Computed values

Within r2SCAN, AlIn3NP3 (space group No. 8) is found to have a maximum zone-centre vibrational frequency of the computational cell of 660.8 cm^-1 and a mixing enthalpy with respect to Cm In4NP3 and Cm Al4NP3 of -34.78 meV atom⁻¹.
SrCa3As2 (space group No. 71) was studied in PBEsol, where its maximum zone-centre vibrational frequency of the computational cell equals 224.6 cm^-1 and its mixing enthalpy with respect to I4/mmm Sr2As and I4/mmm Ca2As equals 50.32 meV atom⁻¹.
Within r2SCAN, NiCd3O4 (space group Pmmm) is found to have a maximum zone-centre vibrational frequency of the computational cell of 529.6 cm^-1 and a largest local magnetic moment (spin contribution) of 1.658 μ_B.
nickel carbodiimide (space group No. 166) (-3% isotropic strain within the (0001) plane) was studied in HSE06, where its maximum zone-centre vibrational frequency of the computational cell equals 2281 cm^-1, its largest local magnetic moment (spin contribution) equals 1.637 μ_B, its strain energy equals 12.12 meV atom⁻¹ and its average in-plane normal stress (+ tensile, − compressive) equals -6.727 GPa.
Within HSE06+D3, Lu2Sc2S4Br3Cl (space group Fmm2) is found to have a maximum zone-centre vibrational frequency of the computational cell of 355.6 cm^-1 and a mixing enthalpy with respect to Pmm2 LuScS2Br2 and Pmm2 LuScS2Cl2 of 2.520 meV atom⁻¹.
Within PBEsol, MgCdTeS (space group No. 6) is found to have a maximum zone-centre vibrational frequency of the computational cell of 335.9 cm^-1 and a mixing enthalpy with respect to Pm MgCdTe2 and Pm MgCdS2 of 11.12 meV atom⁻¹.
Within SevenNet-l3i5 (machine-learned potential), Ba2Sr2CaO5 (space group No. 8) is found to have a maximum zone-centre vibrational frequency of the computational cell of 353.9 cm^-1.
Within GFN1-xTB (tight binding), BP (space group Fmm2) is found to have a maximum zone-centre vibrational frequency of the computational cell of 916.8 cm^-1.
Within r2SCAN, ZnCdTe2 (space group No. 8) is found to have a maximum zone-centre vibrational frequency of the computational cell of 174.1 cm^-1.
tetragonal copper(I) tetraiodomercurate(II) was studied in GFN1-xTB (tight binding), where its maximum zone-centre vibrational frequency of the computational cell equals 181.3 cm^-1.
Ca2Pt5AuAl4 (space group No. 65) was studied in HSE06, where its maximum zone-centre vibrational frequency of the computational cell equals 426.7 cm^-1.
Within rVV10, NbOI2 (space group C2/m) is found to have a maximum zone-centre vibrational frequency of the computational cell of 286.2 cm^-1.
Experiment gives unstrained CuCrO2 (R-3m) an ordered moment of 2.8 μB (single crystal, for Cr, 5 K, neutron diffraction). CuCrO2 (space group Cmcm) (-1.5% uniaxial strain along [100]) was studied in PBEsol, where its maximum zone-centre vibrational frequency of the computational cell equals 718.7 cm^-1, its largest local magnetic moment (spin contribution) equals 2.381 μ_B, its strain energy equals 1.558 meV atom⁻¹ and its uniaxial stress σ (positive in tension) equals -3.196 GPa.
Within r2SCAN+D4, KRbCl2F2 (space group Cmcm) is found to have a maximum zone-centre vibrational frequency of the computational cell of 433.8 cm^-1 and a mixing enthalpy with respect to I4/mmm RbClF and I4/mmm KClF of 6.563 meV atom⁻¹.
Within vdW-DF2, BaAlBSnO6 (space group No. 146) is found to have a maximum zone-centre vibrational frequency of the computational cell of 1023 cm^-1.
Within r2SCAN, Ba3SrH6Br2 (space group No. 8) is found to have a maximum zone-centre vibrational frequency of the computational cell of 998.1 cm^-1 and a mixing enthalpy with respect to P-3m1 Ba2H3Br and P-3m1 Sr2H3Br of 6.757 meV atom⁻¹.